Calculated properties

DFT (PBE) predicts that MgZnO2 (space group P4/mmm) (+3% uniaxial strain along [110]) has an average volume per atom of 10.1 Å³ per atom.
DFT (PBE) predicts that NiLa₂SiO₆ (space group P4/mmm) has a net magnetic moment μ of 0.06 μB per atom.
DFT (PBE) predicts that ZnV2O6 (space group C2) (remark: doubtful: this method may have relaxed the cell to another structure than the given one) has an average electron effective mass of 3.79 mₑ.
DFT (PBEsol) gives hexagonal diamond Si (space group P63/mmc) (+3% biaxial strain in the (0001) plane) a lowest optical-branch frequency at the BZ center (negative for an imaginary mode) of 94.27 cm^-1.
DFT (PBE) predicts that AuScHf2O6 (space group Pmm2) has a calculated minimum direct band gap of 1.957 eV.
DFT (r2SCAN) predicts that a sheet of SnMo₃Se₈ has a mean density of states in a window of roughly ±0.2 eV centred on EF of 0.287 states/eV per atom.
DFT (PBE) predicts that cubic titanium dioxide (space group Fm-3m) has a compression modulus of 251 GPa. As measured, TiO2 (rutile, P42/mnm) has a bulk modulus of 222 GPa (isothermal, K' fixed at 4, high-pressure compression).
DFT (PBEsol) gives Co₄V₃TiSi₄ (space group Pm) (uniaxially strained by +0.8% along [100]) a mean density of states in a window of roughly ±0.4 eV centred on EF of 0.750 states/eV per atom, a strain energy Es of 0.563 meV per atom and a uniaxial stress (+ tensile, − compressive) of 2.011 GPa.
PET-OMat-S+D3(BJ) (machine-learned potential) gives InGa3Te4 (space group P3m1) an average volume per atom of 31.1 Å³ per atom.
DFT (r2SCAN) gives a sheet of Ga₅InTe₆ (in-plane εxx = εyy = +2.4%) an ionization potential (IP) of 5.42 eV.
DFT (PBE) gives BaSiSO₆ (space group F-43m) (remark: doubtful) a mean density of states in a window of roughly ±0.2 eV centred on EF of 0.328 states/eV per atom.
TPSS predicts that Ti2Sn (space group P63/mmc) (+1% biaxial strain in the (0001) plane, other dimensions held) (remark: doubtful) has a mean density of states in a window of roughly ±0.2 eV centred on EF of 0.589 states/eV per atom.
DFT (PBEsol) gives NiPdCoMn (space group Pmmm) (remark: doubtful) a mean Fermi speed of 2.373 10⁵ m/s.
DFT-LDA gives ordered Zr₀.₅Ti₀.₅GeSi (space group P2) (-0.5% equibiaxial strain in (001)) a mean density of states in a window of roughly ±0.4 eV centred on EF of 0.372 states/eV per atom.
DFT (r2SCAN) predicts that CuSn (space group R-3m) has a mean density of states in a window of roughly ±0.2 eV centred on EF of 0.346 states/eV per atom and a mean Fermi speed of 12.56 10⁵ m/s.
MACE-MPA-0 (machine-learned potential) gives Mg5S3Se2 (space group R3m) a compression modulus of 51 GPa.
DFT (PBE) gives ordered Mg₀.₇₅Zn₀.₂₅O (space group Imm2) a calculated band gap of 2.41 eV.
PET-OMAD-S (machine-learned potential) gives InGa₂P₃ (space group P3m1) an average volume per atom of 21.9 Å³ per atom.
PET-OMat-S (machine-learned potential) gives magnesium germanium nitride (MgGeN₂) (space group P3m1) an E_f of -0.43 eV/atom.
DFT (PBEsol) predicts that Pb2TiSnO6 (space group P4/mmm) has a mass density of 8.799 g/cm³, a mean distance to the closest neighbouring atom of 2.132 Å, an a of 4.006 Å, a lattice parameter c of 7.962 Å and a Pb-site bond length averaged over the 12 nearest neighbours of 2.827 Å.
HSEsol predicts that Cd₅ZnTe₆ (space group P31m) (+2% equibiaxial strain in (0001)) has a calculated band gap of 1.34 eV.
SevenNet-0+D3(BJ) (machine-learned potential) predicts that 1T-tin diselenide (uniaxial ε_[1-100] = +3%, ε⊥ = 0) has a strain energy Es of 5.578 meV per atom and a uniaxial stress (+ tensile, − compressive) of 2.304 GPa.
LAK gives ordered In₀.₂₅Ga₀.₂₅Al₀.₅P (space group Pm) an average volume per atom of 22.2 Å³ per atom.
DFT (PBE) gives Al₂Cu₄Ni (space group R3m) (+1.5% equibiaxial strain in (0001)) a mean density of states in a window of roughly ±0.2 eV centred on EF of 0.388 states/eV per atom, a strain energy Es of 3.718 meV per atom and a mean biaxial stress (tension positive) of 3.138 GPa.
SCAN predicts that Al₂RhRu (space group Pm) (remark: doubtful: it includes the strain energy of another functional's geometry) has a total energy with respect to the P2/m structure of -5.55 meV per atom.
LAK gives rock-salt zirconium monophosphide (at 2.5 gigapascals) a mean density of states in a window of roughly ±0.2 eV centred on EF of 0.446 states/eV per atom and a mean Fermi speed of 8.279 10⁵ m/s.
DFT (r2SCAN) gives KRbCd2O3 (space group R-3m) an E_f of -0.87 eV/atom.
PBE+U predicts that KNiAsO4 (space group R-3) has a net magnetic moment μ of 0.00 μB per atom.
DFT (PBEsol) predicts that CdZn6O7 (space group Imm2) (+2.4% biaxial strain in the (010) plane) has an a of 3.339 Å, a b of 22.50 Å, a lattice parameter c of 4.723 Å, a mass density of 5.772 g/cm³, a mean distance to the closest neighbouring atom of 1.999 Å and a shortest center-to-vertex distance in the O coordination polyhedron of 1.969 Å.
PET-MAD-S 1.6 (machine-learned potential) predicts that layered hexagonal aluminum nitride has an E_f of -1.55 eV/atom. Experimentally, AlN (P63mc) has a formation enthalpy of -318 kJ/mol (298 K, Kubaschewski thermochemical tables).
DFT (PBE) gives manganese (Mn) (space group Im-3m) (remark: not the ground state) a mean density of states in a window of roughly ±0.2 eV centred on EF of 2.043 states/eV per atom, a mean Fermi speed of 2.601 10⁵ m/s, a spin polarization around the Fermi energy of 55.13 %, a VRH shear modulus G of 53.85 GPa, a VRH Young's modulus of 150.5 GPa and a C11 of 255.1 GPa. Experimentally, Mn (I-43m) has a shear modulus of 77 GPa. Experimentally, Mn (complex cubic, I-43m) has a Young's modulus of 201 GPa.
MACE-MPA-0 (machine-learned potential) gives ordered HfSn₀.₅Ge₀.₅O₄ (space group Immm) (-1.6% equibiaxial strain in (001)) a strain energy Es of 10.36 meV per atom and a mean biaxial stress (tension positive) of -9.005 GPa.